{"formula": "Er3CuSiS7", "sg": "No. 173", "xc": "r2SCAN+rVV10", "mean atomic volume [Å^3/atom]": 19.3}
{"formula": "ZrGeTe3Se", "sg": "No. 62", "xc": "r2SCAN+rVV10", "mean atomic volume [Å^3/atom]": 30.5}
{"formula": "PbGe2S3", "sg": "No. 36", "xc": "vdW-DF3-opt2", "mean atomic volume [Å^3/atom]": 22.8}
{"formula": "ThAu2N", "sg": "Cmcm", "xc": "r2SCAN", "mean atomic volume [Å^3/atom]": 20.1}
{"formula": "ThBN", "sg": "No. 63", "xc": "r2SCAN", "mean atomic volume [Å^3/atom]": 13.5}
{"formula": "SrB4O7", "sg": "No. 31", "xc": "r2SCAN", "mean atomic volume [Å^3/atom]": 8.4, "expt.": "volume = 8.37 Å³/atom (diffraction)"}
{"formula": "K5Sb3", "sg": "No. 63", "xc": "r2SCAN+rVV10", "mean atomic volume [Å^3/atom]": 39.5}
{"formula": "LiAlSbN3", "sg": "No. 4", "xc": "r2SCAN+rVV10", "mean atomic volume [Å^3/atom]": 12.2}